First-principles data

* Ti2RuC [P63/mmc]: MACE-MPA-0 (machine-learned potential) c44 17.25 GPa, ν_H 0.379, longitudinal acoustic velocity (polycrystalline average) 6.009 km/s, isotropic aggregate V_S 2.650 km/s, Debye temperature from elastic constants 382.0 K
* wurtzite aluminum nitride [P63mc], at a pressure of 10 GPa: PET-OMAD-S+D3(BJ) (machine-learned potential) volume 9.8 Å^3/atom [lab value: AlN (P63mc) at ambient pressure: volume = 10.43 Å³/atom (diffraction)]